Calculated properties

We ran PBEsol on Sc substituting for Cr in a sheet of GeCrTe3 (1 in 6) and found that its electron affinity is 4.61 eV.
We ran PBEsol on the Ge2 O6 Ti1(001) surface (C2, #5) (17.3 Å film) and found that its average nearest-neighbor distance ⟨dNN⟩ is 1.748 Å, its film thickness measured between the outermost atomic centers is 15.04 Å and its smallest interatomic separation is 1.723 Å.
We ran PBEsol on O4 Ta1 W1 (Cmmm, #65) and found that its density of states N(E) averaged over approximately EF ± 0.2 eV is 0.443 states/eV per atom.
When the ordered W0.5Mo0.5Si2(100) surface (C2/m, #12) (11.8 Å film) is calculated with PBEsol, the density of states N(E) averaged over approximately EF ± 0.2 eV is 0.432 states/eV per atom.
We ran PBE0 on ordered W0.25Mo0.75S2 (Pmm2, #25) and found that its calculated largest energy gap near the Fermi level is 2.050 eV and its calculated energy gap between occupied and unoccupied states is 2.050 eV.
When the (010) surface of ZrTiSi2 (Pmc21) (10.4 Å film) is calculated with PBEsol, the density of states N(E) averaged over approximately EF ± 0.2 eV is 0.735 states/eV per atom.
When cubic perovskite SrSnO3 is calculated with r2SCAN+D3(BJ), the CBM effective mass is 0.23 m_e.
We ran PBEsol on the (110) surface of zinc-blende CdS (F-43m) (6.2 Å film) and found that its electron affinity is 4.12 eV. In the lab, CdS (P63mc) shows an electron affinity of 4.5 eV.
When a neutral In-on-Bi antisite defect (In_Bi) in a sheet of Bi1 In1 Se3 (35-atom cell) is calculated with HSE06@PBE (remark: doubtful), the electron affinity is 4.45 eV.
We ran LDA on Al1 In1 O3 (C2/m, #12) and found that its E_f is -2.58 eV per atom.
When Ge1 N4 O2 Si3 (P1, #1) is calculated with MACE-MPA-0 (machine-learned potential), the atomic volume is 12.7 A^3/atom.
When ZnSc2N2F2 (F-43m) is calculated with SevenNet-0 (machine-learned potential), the polycrystalline Poisson's ratio ν (Hill average) is 0.387, the polycrystalline P-wave velocity is 6.117 km/s, the transverse elastic wave velocity in the polycrystal is 2.623 km/s and the Debye temperature from elastic constants is 367.7 K.
We ran r2SCAN+rVV10 on Al substituting for Li in LiMg2Ga (Fm-3m) (1 in 8) (remark: doubtful: the k-mesh, or the interpolation on it, may be too coarse) and found that its density of states N(E) averaged over approximately EF ± 0.4 eV is 0.215 states/eV per atom.
When a neutral Se-on-Ge antisite defect (Se_Ge) (next to 1 Se and 2 Te) in Ge1 Se1 Sn1 Te1 (Pm, #6) (32-atom cell, from the pure elements) is calculated with LDA (remark: doubtful: it includes the strain energy of another functional's geometry), the defect formation energy is 0.91 eV.
We ran PET-OMAD-S (machine-learned potential) on NaBiS2 (Fdd2) and found that its E_f is -0.76 eV per atom.
When neutral Li at an interstitial site (Li_i) in N4 Zr3 (I-43d, #220) (28-atom cell) is calculated with r2SCAN, the maximum displacement of a host atom from its unrelaxed position is 0.239 Å.
When B1 N1 (P-6m2, #187) is calculated with HSE06, the calculated lowest direct band-gap energy E_dir is 5.844 eV. As measured, B1 N1 (hexagonal (layered), P63/mmc) has a smallest direct gap of 6.42 eV (film, 300 K, photocurrent excitation spectroscopy).
When the N2 O1 Ti2(010) surface (Cc, #9) (5.1 Å film) is calculated with LDA, the IP is 6.28 eV.
When a sheet of HfTaSe4 (P2/m) (3 layers) is calculated with vdW-DF-cx, the calculated bandgap is 0.00 eV.
We ran r2SCAN on a neutral Sn vacancy (site 2 of 3) in Sn5Ge11 (Pmm2) (32-atom cell, Sn-rich) (remark: doubtful: it includes the strain energy of another functional's geometry) and found that its defect formation energy is 2.51 eV.
When GeSiO4 (C2) is calculated with r2SCAN (remark: doubtful: it includes the strain energy of another functional's geometry), the E_f is -2.38 eV per atom.
When the hexagonal Na3Bi(0001) surface (P6_3/mmc, #194) (14.0 Å film) is calculated with r2SCAN, the average nearest-neighbor distance ⟨dNN⟩ is 3.240 Å, the film thickness measured between the outermost atomic centers is 11.19 Å and the smallest interatomic separation is 3.114 Å.
When a neutral O monovacancy (V_O) (next to 2 Ge) in Ge1 N2 O1 Si1 (Cm, #8) (30-atom cell) is calculated with HSE06@PBE, the calculated largest energy gap near the Fermi level is 4.237 eV and the calculated energy gap between occupied and unoccupied states is 4.237 eV.
When neutral H at an interstitial site (H_i) in Ge (P4_32_12, #96) (24-atom cell, from the pure elements) is calculated with LDA (remark: doubtful: it includes the strain energy of another functional's geometry), the defect formation energy is 0.47 eV.
We ran MACE-MPA-0 (machine-learned potential) on Ga1 O3 Sc1 (C2/m, #12) and found that its Hill-averaged shear modulus GH is 68.01 GPa, its aggregate Young's modulus Y (VRH) is 177.0 GPa, its polycrystalline Poisson's ratio ν (Hill average) is 0.301, its polycrystalline P-wave velocity is 7.329 km/s, its transverse elastic wave velocity in the polycrystal is 3.908 km/s and its Debye temperature from elastic constants is 565.7 K.
We ran PBEsol on Al2 In2 S3 Se1 (Pm, #6) and found that its crystallographic density Dx is 4.295 g/cc, its average nearest-neighbor distance ⟨dNN⟩ is 2.439 Å, its a-axis length is 4.540 Å, its unit cell dimension b is 3.799 Å, its cell length c is 10.29 Å and its angle β between the conventional lattice vectors a and c is 90.47 deg.
We ran PBEsol on a neutral Al monovacancy (V_Al) in alumotantite (AlTaO4) (48-atom cell, from the pure elements) and found that its defect formation energy is 12.23 eV.
When the (0001) surface of alpha-Ga2O3 (R-3c) (11.2 Å film) is calculated with PBEsol, the surface energy σ is 1.11 J m-2.
We ran PBEsol on the Cd2 O4 Sn1(010) surface (Pbam, #55) (14.9 Å film) and found that its surface energy σ is 0.96 J m-2.
We ran PBE+D3 on a sheet of CdCl2 (R-3m) (5 layers) and found that its IP is 7.89 eV.
When a slab cut parallel to the (110) plane of Hf1 S4 Sn1 (about 8 Å thick ({100} on the underlying cubic axes)) is calculated with PBE, the calculated lowest direct band-gap energy E_dir is 0.775 eV.
When Ag2 As2 S3 Te3 (Cm, #8) is calculated with PBE+rVV10L (remark: doubtful: it includes the strain energy of another functional's geometry), the E_f is 0.04 eV per atom.